{"compound": "IrAgCu2Al4", "space_group": "P3m1", "method": "DFT-r2SCAN", "a [Å]": 4.196, "length of lattice vector c [Å]": 7.843, "calculated density [g/cm^3]": 7.430, "avg. NN distance r_NN [Å]": 2.526, "minimum first-shell distance around Cu [Å]": 2.513, "first-shell Cu bond distance (max.) [Å]": 3.223}
{"compound": "wurtzite-derived Mg2PN3", "system": "biaxially strained by +2.4% in the (100) plane", "experiment": "Mg2PN3 (Cmc21): a = 9.705 Å (powder X-ray diffraction, on the paper's own axes)", "method": "DFT-HSE06", "a [Å]": 9.560, "lattice parameter b [Å]": 5.777, "length of lattice vector c [Å]": 4.805, "calculated density [g/cm^3]": 3.044, "avg. NN distance r_NN [Å]": 1.779, "minimum first-shell distance around N [Å]": 1.615}
{"compound": "A15 Fe", "space_group": "Pm-3n", "experiment": "Fe (bc cubic, Im-3m): density = 7.86 g/cm³ (293 K)", "method": "DFT-r2SCAN", "a [Å]": 4.578, "calculated density [g/cm^3]": 7.733, "avg. NN distance r_NN [Å]": 2.356}
{"compound": "IrAl8", "space_group": "I4/mmm", "system": "biaxially strained by -1.5% in the (110) plane", "method": "DFT-r2SCAN", "a [Å]": 8.344, "length of lattice vector c [Å]": 3.861, "calculated density [g/cm^3]": 5.044, "avg. NN distance r_NN [Å]": 2.697, "minimum first-shell distance around Al [Å]": 2.684, "first-shell Al bond distance (max.) [Å]": 2.893}
{"compound": "HfSTe", "space_group": "R-3m", "method": "r²SCAN+rVV10", "a [Å]": 3.795, "length of lattice vector c [Å]": 38.58, "calculated density [g/cm^3]": 7.001, "avg. NN distance r_NN [Å]": 2.654, "shortest interatomic distance involving Hf [Å]": 2.539}
{"compound": "inverse spinel Mg2TiO4", "space_group": "Imma", "system": "biaxially strained by +3% in the (010) plane", "experiment": "unstrained Mg2TiO4 (inverse spinel, Fd-3m): density = 3.55 g/cm³", "method": "DFT-PBEsol", "a [Å]": 6.108, "lattice parameter b [Å]": 5.869, "length of lattice vector c [Å]": 8.727, "calculated density [g/cm^3]": 3.407, "avg. NN distance r_NN [Å]": 1.987, "minimum first-shell distance around Mg [Å]": 1.977}
{"compound": "Co5Si", "space_group": "Cmmm", "system": "FM ordering", "method": "DFT-PBEsol", "a [Å]": 3.459, "lattice parameter b [Å]": 10.38, "length of lattice vector c [Å]": 3.433, "calculated density [g/cm^3]": 8.697, "avg. NN distance r_NN [Å]": 2.409}
{"compound": "Y4Hf3Zr3O18", "space_group": "Cm", "system": "pressure: 2.5 GPa", "method": "DFT-r2SCAN", "a [Å]": 16.68, "lattice parameter b [Å]": 5.819, "length of lattice vector c [Å]": 9.917, "calculated density [g/cm^3]": 6.215, "avg. NN distance r_NN [Å]": 2.081, "minimum first-shell distance around O [Å]": 1.988}
{"compound": "Hf2TaCo9", "space_group": "R-3m", "method": "DFT-r2SCAN", "a [Å]": 4.679, "length of lattice vector c [Å]": 23.24, "calculated density [g/cm^3]": 12.08, "avg. NN distance r_NN [Å]": 2.416, "minimum first-shell distance around Ta [Å]": 2.702, "first-shell Ta bond distance (max.) [Å]": 3.183}
{"compound": "NaC9H7O7", "space_group": "P-1", "experiment": "a = 7.053, b = 7.124, c = 10.566 Å (single crystal, 296 K, single-crystal X-ray diffraction, on the paper's own axes)", "method": "DFT-r2SCAN", "remark": "doubtful: two programs disagree under PBEsol", "a [Å]": 7.058, "lattice parameter b [Å]": 7.080, "first-shell O bond distance (max.) [Å]": 1.476}
{"compound": "CaMgTi2O6", "space_group": "Pmn21", "method": "DFT-r2SCAN", "a [Å]": 7.493, "lattice parameter b [Å]": 5.402, "length of lattice vector c [Å]": 5.213, "calculated density [g/cm^3]": 4.031, "avg. NN distance r_NN [Å]": 1.989}
{"compound": "Sn8S4SeTe3", "space_group": "C2/m", "system": "uniaxial strain ε = +1% along [001]", "method": "DFT-r2SCAN", "a [Å]": 14.06, "lattice parameter b [Å]": 4.273, "length of lattice vector c [Å]": 15.01, "calculated density [g/cm^3]": 5.766, "avg. NN distance r_NN [Å]": 2.924, "minimum first-shell distance around S [Å]": 2.856}
{"compound": "NaLiAgF6", "space_group": "P-31c", "method": "DFT-r2SCAN", "a [Å]": 5.176, "length of lattice vector c [Å]": 9.745, "calculated density [g/cm^3]": 3.699, "avg. NN distance r_NN [Å]": 2.019}
{"compound": "In2Ga3P4Sb", "space_group": "Cm", "system": "uniaxial strain ε = +1.2% along [010]", "method": "DFT-r2SCAN", "a [Å]": 13.38, "lattice parameter b [Å]": 4.125, "length of lattice vector c [Å]": 9.958, "calculated density [g/cm^3]": 4.734, "avg. NN distance r_NN [Å]": 2.428, "minimum first-shell distance around P [Å]": 2.367}
{"compound": "ordered PbSe0.5S1.5", "space_group": "Fmm2", "method": "DFT-HSE06", "a [Å]": 7.632, "lattice parameter b [Å]": 8.788, "length of lattice vector c [Å]": 8.780, "calculated density [g/cm^3]": 6.650, "avg. NN distance r_NN [Å]": 2.452}
{"compound": "PdAuIn", "space_group": "I4mm", "system": "-0.75% uniaxial strain along [001]", "method": "DFT-r2SCAN", "a [Å]": 3.482, "length of lattice vector c [Å]": 8.765, "calculated density [g/cm^3]": 13.07, "avg. NN distance r_NN [Å]": 2.842, "minimum first-shell distance around Au [Å]": 2.880, "first-shell Au bond distance (max.) [Å]": 2.885}